Calculations on NWZr [P31m] (at the lattice parameters of TiWN) with LDA yield a density of electronic states g(E) within roughly 0.2 eV on either side of the Fermi level of 0.291 states/eV per atom.
Calculations on Rh5W3 [Amm2] (at a pressure of 4.5 GPa) with PET-OMat-S (machine-learned potential) yield a volume of 14.4 Å³/atom.
Calculations on GePb4S3Se2 [I4mm] (at the lattice parameters of Pb4SnS3Se2) with GGA-PBEsol yield a min. optical phonon freq. at Γ (imag. as negative) of -95.08 cm^-1.
Calculations on AuCsHgTe2 [Cmme] with r²SCANh yield a theoretical band gap of 1.51 eV.
With r²SCAN+D3(BJ), we obtain for GaTe [R-3m] (remark: without LO-TO splitting) a highest Γ-point phonon frequency of 290 cm^-1. When GaTe (C2/m) is measured, the highest zone-centre phonon is 284 cm⁻¹ (Raman scattering).
With SevenNet-0 (machine-learned potential), we obtain for Lu4O9Sr3 [R3] (remark: without LO-TO splitting) a highest Γ-point phonon frequency of 644 cm^-1.
With GGA-PBEsol, we obtain for ordered Si0.5Ge0.125Sn0.375 [R3m] (biaxial ε_∥ = +2%, (0001) plane) a volume of 26.0 Å³/atom.
With MACE-MPA-0+D3(BJ) (machine-learned potential), we obtain for CrCuO2 [Cmcm] (remark: doubtful) a volume of 11.2 Å³/atom. In experiments on CrCuO2 (R-3m), the volume is 10.91 Å³/atom (diffraction).